Simulation summary

When the (010) surface of CoPdNi2 (C2/m) (7.8 Å film) is calculated with GGA-PBE, the computed band gap is 0.00 eV. We ran HSE06@PBE on InAl2P3 (Imm2) and found that its computed band gap is 2.25 eV. When Al5InN6 (P31m) is calculated with PW91, the computed band gap is 2.95 eV. When RuNi2Si6 (Immm) is calculated with RPBE, the computed band gap is 0.00 eV. When GaAlSbAs (I212121) is calculated with HSE06@PBE, the computed band gap is 1.16 eV. When spinel MgRh2O4 (Fd-3m) is calculated with HSEsol, the computed band gap is 3.07 eV. We ran HSE03 on AlB3As4 (P-43m) and found that its computed band gap is 1.32 eV. We ran GGA-PBEsol on a sheet of Sb4SeSTe4 and found that its computed band gap is 0.83 eV. When NbIrSi (Pnma) is calculated with GGA-PBEsol, the computed band gap is 0.00 eV. When a TaW(010) slab (Cmmm) (9.2 Å film) is calculated with WC, the computed band gap is 0.00 eV. When LaCl3 (P63/m) is measured, the optical gap is 6.53 eV (10 K, luminescence excitation spectrum). We ran LDA on hexagonal lanthanum chloride and found that its computed band gap is 3.83 eV. Measurements on bulk Fe2As (P4/nmm) find a band gap of 0 eV (metallic, no gap). We ran GGA-PBEsol on the (001) facet of Fe2As (diiron arsenide) (P4/nmm) (11.6 Å film) and found that its computed band gap is 0.00 eV. We ran r²SCAN+D3(BJ) on a 2D slab of ZnGa2S4 (zinc thiogallate) (R-3m) (1 layer) and found that its computed band gap is 1.77 eV. Experiment gives ScNbO4 (P2/c) an optical gap of 4.8 eV (from a fit with excitons, not a Tauc plot, at room temperature, by diffuse reflectance, on a powder). We ran HSE06 on a monoclinic wolframite scandium niobate(001) slab (10.1 Å film) and found that its computed band gap is 4.58 eV. We ran HSE06@PBE on SnPbO2 (P4/nmm) and found that its computed band gap is 1.19 eV. When NbSSe (R3m) is calculated with optB86b-vdW, the computed band gap is 0.00 eV. We ran r²SCAN on a Ta5MoC6(100) slab (C2/m) (9.4 Å film) and found that its computed band gap is 0.00 eV. We ran PBE0 on AlBN2 (P-4m2) and found that its computed band gap is 5.11 eV. We ran LDA on the (100) surface of YSc3In2N6 (C2/m) (14.6 Å film) and found that its computed band gap is 0.00 eV. We ran r²SCAN on a 2D slab of BiSbTa2Se8 and found that its computed band gap is 0.00 eV. When ZrMoTi6S16 (Immm) is calculated with HSE06, the computed band gap is 0.00 eV. We ran PBE0@PBE on a thin (0001)-oriented layer of SiO2 (silica) (about 9 Å thick) and found that its computed band gap is 6.27 eV. Experiment gives TiO2 (C2/m) a band gap of 3.0 eV (TiO2 (B), n-type). When titanium dioxide-B is calculated with GGA-PBE, the computed band gap is 2.75 eV. When bulk HfSiO4 (amorphous) is measured, the band gap is 6.0 eV. When the (010) facet of HfSiO4 (hafnium silicate) (Cmmm) (13.0 Å film) is calculated with LDA, the computed band gap is 1.39 eV.